| Compound | Space group | System | Method | Computed band gap [eV] | experiment |
|---|---|---|---|---|---|
| InS | R3m | -2.4% biaxial strain in the (0001) plane | BEEF-vdW | 1.31 | unstrained InS (β, orthorhombic, Pnnm): band gap = 2.07 eV (indirect) |
| delafossite ScCuO2 | R-3m | - | optB88-vdW | 2.41 | optical gap = 3.88 eV (3-layer polytype, powder, UV-vis absorption spectra) |
| thallium(III) oxychloride (TlOCl) | Pmmn | - | DFT-LDA | 0.69 | - |
| In2Ga3BAs6 | Pmm2 | - | HSE06 hybrid DFT | 0.72 | - |
| Th3P4-type trihafnium tetranitride | - | uniaxial strain ∥ [110]: +1.5% | LC-ωPBE | 6.75 | unstrained Hf3N4 (I-43d): band gap = 2.05 eV (soft X-ray absorption and emission spectroscopy) |
| Mn2Fe3 | Fmmm | - | r2SCAN meta-GGA | 0.00 | - |
| gallium(III) antimonide (GaSb) | R-3m | uniaxial strain ∥ [0001]: +2% | BEEF-vdW | 0.00 | unstrained GaSb (phase not stated): band gap = 0.7 eV (single crystal, 298 K, E0 transition, optical measurement) |
| Y2RhPd | Fm-3m | - | WC | 0.00 | - |
| rhombohedral tetraaluminium tricarbide | R-3m | (10-10)-plane biaxial strain: -2% | DD-r2SCANH | 2.19 | unstrained Al4C3 (R-3m): band gap = 3.0 eV (approximate value) |
| B7PSb6 | I-4m2 | - | M06-2X | 2.75 | - |
| Y3Ru2Cd | P4/mmm | on the lattice of Y3Ru2In | DFT-LDA | 0.00 | - |
| Cs5H3F2 | C2/m | -2.4% biaxial strain in the (001) plane | HSE06 hybrid DFT | 3.88 | - |